When OsO2 (space group P42/mnm) (+3% biaxial strain in the (001) plane, other dimensions held) is calculated with r2SCAN, the DOS within ~0.2 eV of E_F is 0.450 states/eV per atom, the isotropically averaged Drude plasma energy is 3.228 eV, the in-plane Drude plasma frequency is 3.311 eV, the c-axis Drude plasma frequency is 3.054 eV, the bulk resistivity × MFP, directional mean is 17.17 10⁻¹⁶ Ω m² and the ρλ perpendicular to the c-axis is 16.34 10⁻¹⁶ Ω m².
When B2 MgSc (space group Pm-3m, cubic) is calculated with r2SCAN, the DOS within ~0.2 eV of E_F is 1.069 states/eV per atom, the average band velocity magnitude at E_F is 3.714 10⁵ m/s, the isotropically averaged Drude plasma energy is 4.538 eV and the bulk resistivity × MFP, directional mean is 10.02 10⁻¹⁶ Ω m².
When hcp Re is calculated with vdW-DF-C09, the DOS within ~0.2 eV of E_F is 0.780 states/eV per atom, the isotropically averaged Drude plasma energy is 7.793 eV, the in-plane Drude plasma frequency is 7.149 eV, the c-axis Drude plasma frequency is 8.944 eV, the bulk resistivity × MFP, directional mean is 5.778 10⁻¹⁶ Ω m² and the ρλ perpendicular to the c-axis is 6.824 10⁻¹⁶ Ω m².
When tetragonal Mo2Al3 (space group I4/mmm, tetragonal) (at the lattice parameters of Ru2Al3) is calculated with PBEsol, the DOS within ~0.2 eV of E_F is 0.738 states/eV per atom.
When AgCd (space group Pm-3m) is calculated with PBEsol, the DOS within ~0.2 eV of E_F is 0.250 states/eV per atom, the average band velocity magnitude at E_F is 14.60 10⁵ m/s, the isotropically averaged Drude plasma energy is 9.244 eV and the bulk resistivity × MFP, directional mean is 8.860 10⁻¹⁶ Ω m².
When hexagonal close-packed Lu ((0001) plane strained biaxially by +2%) is calculated with revPBE, the DOS within ~0.2 eV of E_F is 1.611 states/eV per atom and the average band velocity magnitude at E_F is 3.157 10⁵ m/s.
We ran PBEsol on cubic NbZn2 (space group Fd-3m, cubic) and found that its DOS within ~0.2 eV of E_F is 0.389 states/eV per atom, its G_VRH is 97.13 GPa, its Hill-averaged Young's modulus is 242.4 GPa, its elastic modulus C11 is 298.1 GPa, its elastic modulus C12 is 91.48 GPa and its elastic modulus C44 is 93.21 GPa.
We ran WC on AlAg (space group P4/nmm) (on the lattice of TiAg) and found that its DOS within ~0.2 eV of E_F is 0.392 states/eV per atom and its average band velocity magnitude at E_F is 8.909 10⁵ m/s.
We ran r2SCAN on cubic Zr3Sc (space group Pm-3m, cubic) and found that its DOS within ~0.2 eV of E_F is 1.479 states/eV per atom, its average band velocity magnitude at E_F is 3.271 10⁵ m/s, its isotropically averaged Drude plasma energy is 4.596 eV and its bulk resistivity × MFP, directional mean is 8.878 10⁻¹⁶ Ω m².
We ran r2SCAN on trigonal AuCuSn2 (space group P-3m1, trigonal) and found that its DOS within ~0.2 eV of E_F is 0.307 states/eV per atom, its average band velocity magnitude at E_F is 11.83 10⁵ m/s, its G_VRH is 32.14 GPa, its Hill-averaged Young's modulus is 86.12 GPa, its elastic modulus C11 is 121.1 GPa and its elastic modulus C12 is 79.29 GPa.
When hexagonal LuB2 (space group P6/mmm, hexagonal) (at the lattice parameters of MgB2) is calculated with r2SCAN, the DOS within ~0.2 eV of E_F is 0.256 states/eV per atom, the average band velocity magnitude at E_F is 7.484 10⁵ m/s, the isotropically averaged Drude plasma energy is 6.390 eV, the in-plane Drude plasma frequency is 6.604 eV, the c-axis Drude plasma frequency is 5.939 eV and the bulk resistivity × MFP, directional mean is 9.386 10⁻¹⁶ Ω m².
We ran PBEsol on rhombohedral BiScAl2N4 (space group R-3m, rhombohedral) (remark: doubtful) and found that its DOS within ~0.2 eV of E_F is 0.054 states/eV per atom.
We ran PBEsol on tetragonal WMo2 (space group I4/mmm, tetragonal) and found that its DOS within ~0.2 eV of E_F is 0.560 states/eV per atom, its average band velocity magnitude at E_F is 7.243 10⁵ m/s, its G_VRH is 136.7 GPa, its Hill-averaged Young's modulus is 355.4 GPa, its elastic modulus C11 is 514.0 GPa and its elastic modulus C12 is 188.0 GPa.
When trigonal SbAl2P2As (space group P3m1, trigonal) is calculated with PBEsol, the DOS within ~0.2 eV of E_F is 0.284 states/eV per atom.
We ran revPBE on zinc blende Sn0.5Ge0.5 ((001) plane strained biaxially by -3%) and found that its DOS within ~0.2 eV of E_F is 0.027 states/eV per atom.
We ran r2SCAN on orthorhombic TaNbCN (space group Pmm2, orthorhombic) and found that its DOS within ~0.2 eV of E_F is 0.523 states/eV per atom, its average band velocity magnitude at E_F is 3.765 10⁵ m/s, its isotropically averaged Drude plasma energy is 4.590 eV and its bulk resistivity × MFP, directional mean is 10.21 10⁻¹⁶ Ω m².
When A15 Mo3Ga is calculated with PBEsol, the DOS within ~0.2 eV of E_F is 0.447 states/eV per atom.
When half-Heusler MgAuSn is calculated with PBEsol, the DOS within ~0.2 eV of E_F is 0.340 states/eV per atom, the average band velocity magnitude at E_F is 10.11 10⁵ m/s, the G_VRH is 30.58 GPa, the Hill-averaged Young's modulus is 81.12 GPa, the elastic modulus C11 is 111.3 GPa and the elastic modulus C12 is 61.24 GPa.
When fluorite-type TiH2 (at 2 gigapascals) is calculated with PBE, the DOS within ~0.2 eV of E_F is 0.576 states/eV per atom and the average band velocity magnitude at E_F is 1.913 10⁵ m/s.
When fcc Cu ((001) plane strained biaxially by -1.6%) is calculated with PBE, the DOS within ~0.2 eV of E_F is 0.302 states/eV per atom, the average band velocity magnitude at E_F is 10.93 10⁵ m/s, the isotropically averaged Drude plasma energy is 8.967 eV, the in-plane Drude plasma frequency is 8.950 eV, the c-axis Drude plasma frequency is 9.000 eV and the bulk resistivity × MFP, directional mean is 6.711 10⁻¹⁶ Ω m². As measured, unstrained Cu (Fm-3m) has a plasma energy of 8.8 eV (Drude fit to optical data) and a plasma energy of 8.76 eV (Drude fit to optical data).
When beta-Sn (space group I41/amd, tetragonal) ((001) plane strained biaxially by +0.8%) is calculated with PBE+D3(BJ), the DOS within ~0.2 eV of E_F is 0.478 states/eV per atom, the average band velocity magnitude at E_F is 12.89 10⁵ m/s, the isotropically averaged Drude plasma energy is 9.076 eV, the in-plane Drude plasma frequency is 9.341 eV, the c-axis Drude plasma frequency is 8.520 eV and the bulk resistivity × MFP, directional mean is 8.321 10⁻¹⁶ Ω m².
We ran PBE on hexagonal VN (space group P-62m, hexagonal) and found that its DOS within ~0.2 eV of E_F is 0.291 states/eV per atom.
When hexagonal Nb2BAs (space group P63/mmc, hexagonal) (at the lattice parameters of Nb2CAs) is calculated with revPBE, the DOS within ~0.2 eV of E_F is 0.281 states/eV per atom.
We ran PBE on rutile-type RuO2 and found that its DOS within ~0.2 eV of E_F is 0.555 states/eV per atom.
We ran r2SCAN on cubic SrPt2 (space group Fd-3m, cubic) and found that its DOS within ~0.2 eV of E_F is 0.620 states/eV per atom, its isotropically averaged Drude plasma energy is 4.499 eV and its bulk resistivity × MFP, directional mean is 12.45 10⁻¹⁶ Ω m².
We ran optB88-vdW on cubic MgPd (space group Pm-3m, cubic) (at the lattice parameters of MgAu) and found that its DOS within ~0.2 eV of E_F is 0.469 states/eV per atom, its average band velocity magnitude at E_F is 8.154 10⁵ m/s, its isotropically averaged Drude plasma energy is 7.522 eV and its bulk resistivity × MFP, directional mean is 8.497 10⁻¹⁶ Ω m².
When cubic TiWMoAl (space group F-43m, cubic) is calculated with PBE, the DOS within ~0.2 eV of E_F is 1.024 states/eV per atom and the average band velocity magnitude at E_F is 2.522 10⁵ m/s.
When B2 AuZn (space group Pm-3m) (at 10 GPa) is calculated with r2SCAN, the DOS within ~0.2 eV of E_F is 0.220 states/eV per atom, the average band velocity magnitude at E_F is 15.40 10⁵ m/s, the isotropically averaged Drude plasma energy is 9.878 eV and the bulk resistivity × MFP, directional mean is 8.008 10⁻¹⁶ Ω m².
When Ba (space group Im-3m) is calculated with PBEsol, the DOS within ~0.2 eV of E_F is 1.296 states/eV per atom, the G_VRH is 6.39 GPa, the Hill-averaged Young's modulus is 15.59 GPa, the elastic modulus C11 is 12.82 GPa, the elastic modulus C12 is 7.53 GPa and the elastic modulus C44 is 11.35 GPa. Measurements on it find a shear modulus of 4.84 GPa, a Young's modulus of 12.7 GPa (bcc), a C11 of 12.6 GPa (single crystal), a C12 of 8 GPa (single crystal) and a C44 of 9.5 GPa (single crystal).
We ran r2SCAN on rhombohedral ordered Ga0.5In0.5As (space group R-3m, rhombohedral) and found that its DOS within ~0.2 eV of E_F is 0.541 states/eV per atom and its average band velocity magnitude at E_F is 7.709 10⁵ m/s.
We ran r2SCAN on tetragonal WTaAl2 (space group P4/mmm, tetragonal) (at the lattice parameters of TiTaAl2) and found that its DOS within ~0.2 eV of E_F is 0.553 states/eV per atom, its average band velocity magnitude at E_F is 5.405 10⁵ m/s, its isotropically averaged Drude plasma energy is 6.324 eV, its in-plane Drude plasma frequency is 6.429 eV, its c-axis Drude plasma frequency is 6.108 eV and its bulk resistivity × MFP, directional mean is 8.619 10⁻¹⁶ Ω m².
We ran r2SCAN on B2 YZn (space group Pm-3m, cubic) ((001) plane strained biaxially by -2%) and found that its DOS within ~0.2 eV of E_F is 0.902 states/eV per atom, its average band velocity magnitude at E_F is 3.636 10⁵ m/s, its isotropically averaged Drude plasma energy is 4.424 eV, its in-plane Drude plasma frequency is 4.272 eV, its c-axis Drude plasma frequency is 4.714 eV and its bulk resistivity × MFP, directional mean is 11.58 10⁻¹⁶ Ω m².